{"compound": "HgZnTe2", "space_group": "R3m, No. 160", "system": "(0001)-plane biaxial strain: +3%", "method": "rSCAN", "calculated E_g^dir [eV]": 0.380}
{"compound": "Mg2Cd4S3Se3", "space_group": "P3m1, No. 156", "method": "HSE06", "calculated E_g^dir [eV]": 2.010}
{"compound": "wurtzite indium(III) phosphide", "space_group": "P6_3mc, No. 186", "method": "HSE06", "calculated E_g^dir [eV]": 1.091, "experimental value": "InP (P63mc): band gap = 1.42 eV (nanostructure, 300 K, photoluminescence)"}
{"compound": "In3GaAlN5", "space_group": "R3m, No. 160", "method": "PBE0", "calculated E_g^dir [eV]": 1.909}